Calculated properties

BaKB<sub>5</sub>O<sub>9</sub> (#14) was studied in revTPSS, where its lattice constant a equals 6.711 Å, its lattice constant b equals 14.630 Å, its lattice constant c equals 8.617 Å and its cell angle β equals 104.41 degrees.

Within r²SCAN, chalcopyrite CuGaS2 (I-42d) is found to have a lattice constant a of 5.319 Å and a lattice constant c of 10.513 Å. In the lab, it shows a = 5.347 Å.

Within GGA-PBEsol, zircon-type LuPO<sub>4</sub> (#141) is found to have a lattice constant a of 6.793 Å and a lattice constant c of 5.939 Å. Experiment gives it a = 6.785, c = 5.947 Å (xenotime, single crystal, single-crystal X-ray diffraction).

Within HSE, InI (#63) is found to have a lattice constant a of 4.859 Å, a lattice constant b of 12.990 Å and a lattice constant c of 4.897 Å. As measured, it has a = 4.763, b = 12.781, c = 4.909 Å (diffraction, on the paper's own axes).

Within LDA, Co2SiO4 (Pnma) is found to have a lattice constant a of 9.788 Å, a lattice constant b of 5.709 Å and a lattice constant c of 4.785 Å. Measurements on it find a = 10.284 Å (powder XRD with Si standard, on the paper's own axes).

o-Fe<sub>7</sub>C<sub>3</sub> (#62) was studied in rVV10, where its lattice constant a equals 4.537 Å, its lattice constant b equals 6.884 Å and its lattice constant c equals 11.784 Å. In the lab, it shows a = 4.537, b = 6.892, c = 11.913 Å (diffraction, on the paper's own axes).

Ti<sub>5</sub>Sr<sub>2</sub>Ba<sub>3</sub>O<sub>15</sub> (#12) was studied in HSE, where its lattice constant a equals 16.726 Å, its lattice constant b equals 5.580 Å, its lattice constant c equals 6.834 Å and its cell angle β equals 105.80 degrees.

Ru<sub>2</sub>USi<sub>2</sub> (#139) was studied in revPBE, where its lattice constant a equals 4.169 Å and its lattice constant c equals 9.610 Å. In the lab, it shows a = 4.124, c = 9.582 Å (body-centred tetragonal, 4.2 K, quoted earlier experiment).

D022 VPt3 (I4/mmm) was studied in B3LYP, where its lattice constant a equals 3.953 Å and its lattice constant c equals 8.021 Å. In the lab, it shows a = 3.86 Å (TiAl3 type (DO22)).

Na2Te (Fm-3m) was studied in r²SCAN+rVV10, where its lattice constant a equals 7.239 Å. In the lab, Na2Te (Fm-3m) shows a = 7.329 Å (antifluorite).

Ni2NbSn (Fm-3m) was studied in rVV10, where its lattice constant a equals 6.238 Å. In experiments on Ni2NbSn (Fm-3m), a = 6.157 Å (experimental value quoted from Waki et al.).

Within optB88-vdW, HoVO4 (I41/amd) is found to have a lattice constant a of 7.125 Å and a lattice constant c of 6.287 Å. As measured, HoVO4 (I41/amd) has a = 7.122, c = 6.289 Å (tetragonal zircon type, 300 K, powder XRD).

Within HSE, NdVO4 (I41/amd) is found to have a lattice constant a of 7.358 Å and a lattice constant c of 6.415 Å. When NdVO4 (I41/amd) is measured, a = 7.33, c = 6.43 Å (diffraction).

Within r²SCANh, Pb<sub>2</sub>RbBr<sub>5</sub> (#140) is found to have a lattice constant a of 8.470 Å and a lattice constant c of 14.836 Å. As measured, it has a = 8.445, c = 14.593 Å (tetragonal (NH4)Pb2Br5 type, 300 K, synchrotron X-ray powder diffraction).

NdTe<sub>2</sub> (#129) was studied in optB86b-vdW, where its lattice constant a equals 4.475 Å and its lattice constant c equals 9.120 Å. As measured, it has a = 4.377, c = 9.06 Å (Cu2Sb type).

Within r²SCANh, AlB2-type MnB<sub>2</sub> is found to have a lattice constant a of 3.020 Å and a lattice constant c of 3.095 Å. When MnB2 (P6/mmm) is measured, a = 3.009, c = 3.037 Å (hexagonal).